{"formula": "rhombohedral magnesium tin nitride", "sg": "R3m, rhombohedral", "case": "[0001] axis strained uniaxially by +1%", "xc": "GGA-PBE", "average transverse strain [%]": -0.172}
{"formula": "orthorhombic AgMo", "sg": "Cmmm, orthorhombic", "case": "biaxial ε∥ = -1.6%, (001) plane", "xc": "MACE-MPA-0 (machine-learned potential)", "strain-induced change in total energy [meV per atom]": 10.43, "average in-plane stress (σxx + σyy)/2 (tensile > 0) [GPa]": -6.496}
{"formula": "monoclinic SnMoZr2Te8", "sg": "P2/m, monoclinic", "xc": "WC", "formation energy [eV per atom]": -0.45}
{"formula": "wurtzite beryllia", "xc": "r2SCAN meta-GGA", "remark": "doubtful: it includes the strain energy of another functional's geometry", "formation energy [eV per atom]": -2.93, "experiment": "formation enthalpy -145.4 kcal/mol (α, 298 K)"}
{"formula": "orthorhombic tantalum(V) oxide", "sg": "Pmm2, orthorhombic", "case": "biaxial ε∥ = +1%, (001) plane", "xc": "PBE0@PBE", "calculated band gap [eV]": 4.39, "experiment": "unstrained Ta2O5 (phase not stated): band gap 4.0 eV"}
{"formula": "orthorhombic gallium orthophosphate", "sg": "Pmc2_1, orthorhombic", "xc": "GGA-PBE", "mean atomic volume [Å³/atom]": 9.7, "experiment": "GaPO4 (P3121): volume 12.74 Å³/atom (293 K, diffraction)"}
{"formula": "monoclinic ZnMgGe2O4", "sg": "Pm, monoclinic", "case": "Pm ordering, 42% unlike pairs", "xc": "r2SCAN meta-GGA", "calculated band gap [eV]": 2.81}
{"formula": "orthorhombic VWO4", "sg": "Cmmm, orthorhombic", "case": "[010] axis strained uniaxially by +0.5%", "xc": "PET-OMat-S (machine-learned potential)", "remark": "doubtful: it relaxed to a cell whose proportions differ from the given one's by over 8%", "strain-induced change in total energy [meV per atom]": 0.257, "uniaxial stress σ (positive in tension) [GPa]": 1.433}